Simulation summary

YSi2 (space group P6/mmm) / DFT-LDA / density of states within about 0.2 eV of the Fermi level 0.603 states/eV per atom
ordered Ga<sub>0.5</sub>Al<sub>0.5</sub>Sb (space group P3m1) / GGA-PBEsol / volume 29 Å³/atom
rhombohedral germanium telluride / GGA-PBEsol (remark: without LO-TO splitting) / highest zone-center phonon frequency 122 cm-1; vs measured: highest zone-centre phonon 127 cm⁻¹ (rhombohedral ferroelectric, Raman scattering)
hafnium germanate (HfGeO<sub>4</sub>) (space group Cmmm) / DFT-LDA / hole mass (harmonic mean over directions) 1.651 m_e
C1 N1 Nb2 (space group P-6m2), on the lattice of Zr2CN / r2SCAN meta-GGA / calculated band gap 0.0 eV
wurtzite boron phosphide (space group P6<sub>3</sub>mc), at 8 GPa / r2SCAN meta-GGA / hole mass (harmonic mean over directions) 0.346 m_e
wurtzite InN (space group P63mc) / GGA-PBEsol / shear modulus (Hill average) 54.16 GPa / Young's modulus (Hill average) 143.4 GPa / elastic constant C11 215.6 GPa / elastic constant C12 107.7 GPa / elastic constant C13 88.97 GPa / elastic constant C33 223.0 GPa; vs measured: C12 104 GPa (wurtzite, 300 K); InN (P63mc): C11 225 GPa (film, grazing-incidence inelastic x-ray scattering), C13 108 GPa (film, grazing-incidence inelastic x-ray scattering), C33 265 GPa (film, grazing-incidence inelastic x-ray scattering)
W3Ni (space group Pm-3m) / GGA-PBEsol / density of states within about 0.2 eV of the Fermi level 0.804 states/eV per atom / shear modulus (Hill average) 87.62 GPa / Young's modulus (Hill average) 239.1 GPa / elastic constant C11 342.1 GPa / elastic constant C12 270.1 GPa / elastic constant C44 156.6 GPa
zinc blende cadmium sulfide (space group F-43m), +2.25% biaxial strain in the (110) plane / DFT-LDA / volume 25 Å³/atom; vs measured: unstrained CdS (F-43m): volume 24.81 Å³/atom (diffraction)
Al1 In2 N4 Sc1 (space group Cmmm) / DFT-LDA (remark: without LO-TO splitting) / highest zone-center phonon frequency 662 cm-1
Ag1 P1 Zn1 (space group F-43m) / PET-MAD-S 1.6 (machine-learned potential) / formation energy 0.0 eV/atom
Al1 In2 N3 (space group P-3m1), -1.2% uniaxial strain along [0001] / revPBE / mean electron effective mass 0.21 m_e
LaZn (space group Pm-3m), at 2 GPa / GGA-PBEsol / elastic constant C44 43.34 GPa / Poisson's ratio (Hill average) 0.302 / longitudinal speed of sound in a polycrystal 3.744 km/s / transverse speed of sound in a polycrystal 1.995 km/s / elastic Debye temperature 229.4 K
β-tin, +2.4% biaxial strain in the (001) plane / GGA-PBEsol / strain normal to the (001) plane -2.231 %
zinc blende gallium phosphide, -1.5% biaxial strain in the (001) plane / GGA-PBE / hole mass (harmonic mean over directions) 0.218 m_e; vs measured: unstrained GaP (F-43m): hole mass 0.6 m_e (weighted average)
zinc blende gallium antimonide (space group F-43m), +2% biaxial strain in the (001) plane, other dimensions held / PBE+SOC (remark: doubtful: so small a gap may close between the k-points) / calculated band gap 0.0 eV; vs measured: unstrained GaSb (zincblende, F-43m): band gap 0.81 eV (4 K)